Computed values

Fe<sub>3</sub>NiB<sub>2</sub> in Fmm2 (uniaxial strain ∥ [001]: -1%) was studied in DFT-PBEsol, where its lattice constant a equals 4.182 Å, its lattice constant b equals 7.053 Å, its lattice constant c equals 7.022 Å, its density equals 7.949 g/cm³, its mean distance to the nearest neighbour equals 2.118 Å and its shortest distance from Fe to its first shell of neighbours equals 2.130 Å.
Ca<sub>2</sub>SSe in P3m1 (lattice fixed to that of Cd<sub>2</sub>SSe) was studied in DFT-PBE, where its computed band gap equals 3.78 eV.
Within DFT-PBEsol, Li<sub>2</sub>SrTaNbO<sub>7</sub> in I4mm (uniaxial strain ∥ [001]: -2%) is found to have a mean transverse strain of 0.293 %.
Within DFT-PBE, bixbyite Y<sub>2</sub>O<sub>3</sub> (-1.5% biaxial strain parallel to (001)) is found to have an energy relative to the unstrained cell of 4.742 meV/atom and a mean in-plane stress, positive in tension of -3.288 GPa.
Within SevenNet-0 (machine-learned potential), Pb<sub>2</sub>ZrTiO<sub>6</sub> in I4mm is found to have a volume of 14.2 Å³ per atom.
TiMoH in Cm (-1% uniaxial strain along [001]) was studied in DFT-PBE, where its computed band gap equals 0.00 eV.
Rb<sub>2</sub>Fe<sub>3</sub>O<sub>4</sub> in C2/c was studied in DFT (r2SCAN), where its net magnetic moment equals 0.00 μB per atom.
Within DFT-PBE, B1 SiC (uniaxial strain ∥ [111]: +2.4%) is found to have a density of states within about 0.2 eV of the Fermi level of 0.161 states/eV per atom, a mean Fermi velocity of 5.411 10⁵ m/s and a uniaxial stress, positive in tension of 14.93 GPa.
HgSiN<sub>2</sub> in P3m1 (-2.4% biaxial strain parallel to (11-20)) was studied in MACE-MPA-0 (machine-learned potential), where its energy relative to the unstrained cell equals 15.27 meV/atom and its mean in-plane stress, positive in tension equals -8.120 GPa.
Within DFT (r2SCAN), HgTe in P3221 (+1% biaxial strain in the (0001) plane) (remark: doubtful) is found to have a mean electronic relative permittivity of 11.59 and a long-wavelength refractive index (mean over directions) of 3.404. As measured, unstrained HgTe (F-43m) has an electronic permittivity of 14 (reststrahlen reflectivity) and a refractive index of 3.7.
rhombohedral perovskite KNbO<sub>3</sub> was studied in WC, where its bulk modulus equals 145 GPa. Experiment gives KNbO3 (orthorhombic, Amm2) a bulk modulus of 143 GPa (300 K, isothermal, Murnaghan fit to 12 GPa, high-pressure X-ray diffraction).
Within DFT-PBE, BaSrTi<sub>2</sub>O<sub>6</sub> in Pm (remark: doubtful) is found to have a hole mass (harmonic mean over directions) of 1.486 m_e.
Within DFT-PBEsol, Lu<sub>2</sub>ScInN<sub>4</sub> in I-4m2 (-2.25% biaxial strain parallel to (110)) is found to have a computed band gap of 0.36 eV.
Ru<sub>4</sub>Ir<sub>3</sub> in P3m1 (+1.5% strain along the [11-20] axis, no transverse cell relaxation) was studied in DFT (LDA), where its density of states within about 0.4 eV of the Fermi level equals 0.896 states/eV per atom.
Within DFT-PBEsol, Pb<sub>2</sub>CoMgO<sub>4</sub> in P4/mmm is found to have a density of 8.188 g/cm³, a mean distance to the nearest neighbour of 2.059 Å, a lattice constant a of 3.882 Å, a lattice constant c of 7.558 Å and a mean distance from the Mg site to its 2 nearest neighbours of 1.869 Å.
A two-dimensional (2D) nanosheet of SnGeSSe (+2% uniaxial strain along the shortest lattice vector) was studied in WC, where its electron affinity equals 3.77 eV.
orthorhombic ZnSiN<sub>2</sub> in Pna2<sub>1</sub> (uniaxial strain ∥ [100]: +1%) was studied in DFT-PBE, where its volume equals 10.6 Å³ per atom.
ZrTiO4 in Pmn21 (-2% biaxial strain in the (001) plane) was studied in DFT (LDA), where its hole mass (harmonic mean over directions) equals 3.323 m_e.
wurtzite AlSb (sheared by +1.5% between the [11-20] and [0001] axes) was studied in AM05, where its energy relative to the unstrained cell equals 0.478 meV/atom and its shear stress equals 0.347 GPa.
Within DFT-PBEsol, D022 TaAl<sub>3</sub> in I4/mmm is found to have a volume of 15.6 Å³ per atom. In experiments on it, the volume is 15.75 Å³/atom (293 K, diffraction).
Within MACE-MPA-0 (machine-learned potential), SrPbSn<sub>2</sub>O<sub>6</sub> in P4/mmm is found to have a shear modulus (Hill average) of 81.78 GPa, a Young's modulus (Hill average) of 205.5 GPa, an elastic constant C11 of 260.8 GPa, an elastic constant C12 of 80.31 GPa, an elastic constant C13 of 80.13 GPa and an elastic constant C33 of 262.9 GPa.
Within DFT (LDA), Ag<sub>3</sub>Cu<sub>3</sub>Sn<sub>2</sub> in Pm is found to have a density of states within about 0.2 eV of the Fermi level of 0.290 states/eV per atom.
Within DFT-PBEsol, θ-TaN in P-6m2 is found to have a volume of 10.6 Å³ per atom. Measurements on it find a volume of 10.78 Å³/atom (diffraction).
Cd<sub>5</sub>Ga<sub>3</sub> in Pmmm (+2% biaxial strain parallel to (010)) was studied in PET-MAD-S 1.6 (machine-learned potential), where its volume equals 20.8 Å³ per atom.